First-principles data

1. TaPtCuAl (F-43m): MACE-MPA-0 (machine-learned potential) single-crystal elastic constant C11 197.8 GPa, single-crystal elastic constant C12 210.2 GPa, single-crystal elastic constant C44 79.06 GPa
2. Zn3SiAl (P63mc), on the lattice of Zn3GaAl: DFT-PBEsol (remark: doubtful: the k-mesh, or the interpolation on it, may be too coarse) electronic density of states near the Fermi level (within about 0.2 eV) 0.285 states/eV per atom
3. CdNbCu4 (F-43m): DFT-r2SCAN electronic density of states near the Fermi level (within about 0.2 eV) 0.811 states/eV per atom
4. ScNbSn (P4/nmm): rev-vdW-DF2 formation energy -0.37 eV per atom
5. InAlAsSb (Pmm2), uniaxial strain ∥ [010]: +2.4%, transverse dimensions constant: MACE-MPA-0 (machine-learned potential) minimum optical phonon frequency ω_min at the Γ point (imaginary modes negative) 40.27 1/cm
6. SbSI (C2/m): rVV10 formation energy -0.56 eV per atom [experiment: SbSI (phase not stated): formation enthalpy -25.4 kcal/mol (vapour pressure measurement)]
7. CaGeAs2O8 (C2/m): MACE-MPA-0 (machine-learned potential) G_VRH 46.46 GPa, isotropic Young's modulus in the Voigt–Reuss–Hill (VRH) scheme 112.9 GPa, Poisson's ratio ν_H in the Hill approximation 0.215, polycrystalline longitudinal sound velocity 5.596 km/s, speed of sound (shear waves, polycrystal) 3.371 km/s, elastic-constant Debye temperature T_D 469.4 K
8. Na2PbGeSe4 (Cm): PBEsol+D3(BJ) hole effective mass (harmonic mean over directions) 0.766 mₑ
9. rocksalt YS: revTPSS average volume per atom 20.9 Å³ per atom [experiment: volume 20.65 Å³/atom (diffraction)]
10. Cs2CdHgSb2 (P-6m2): PET-MAD-S 1.6 (machine-learned potential) G_VRH 14.80 GPa, isotropic Young's modulus in the Voigt–Reuss–Hill (VRH) scheme 36.14 GPa, single-crystal elastic constant C11 59.16 GPa, single-crystal elastic constant C12 20.11 GPa, single-crystal elastic constant C13 6.11 GPa, single-crystal elastic constant C33 28.88 GPa
11. Ge3As4 (I-43d), keeping the Zr3As4 lattice: DFT-PBEsol electronic density of states near the Fermi level (within about 0.4 eV) 0.456 states/eV per atom
12. SnPbCl4 (P-1): DFT (LDA) conduction-band effective mass 0.67 mₑ
13. InGaSe2I2 (Cm): DFT (LDA) conduction-band effective mass 0.24 mₑ
14. Be4SO7 (F-43m): DFT-PBEsol (remark: doubtful) static dielectric constant ε_0 9.8
15. Co7Al2 (P-3m1): OFR2 electronic density of states near the Fermi level (within about 0.2 eV) 1.002 states/eV per atom, degree of spin polarisation around E_F -68.46 %, largest atomic spin magnetic moment 1.712 μB
16. TiPtNiZn (I-4m2), uniaxial [100] strain of -0.75%: DFT (LDA) (remark: doubtful: the average over energy may be far from the value at the Fermi level itself, and can even change the other way) electronic density of states near the Fermi level (within about 0.2 eV) 0.684 states/eV per atom